First-principles data

Q: What does DFT-PBE give for monoclinic LiPS$_3$ in C2/m (+1% uniaxial strain along [010])?
A: The lattice constant a is 11.29 Å, the lattice constant b is 7.240 Å, the lattice constant c is 6.685 Å, the density is 2.018 g/cm³, the mean distance to the nearest neighbour is 2.149 Å and the shortest distance from P to its first shell of neighbours is 1.997 Å.
In experiments on LiPS3 (C2/m), a = 11.116, b = 7.007, c = 6.525 Å (powder diffraction, on the paper's own axes).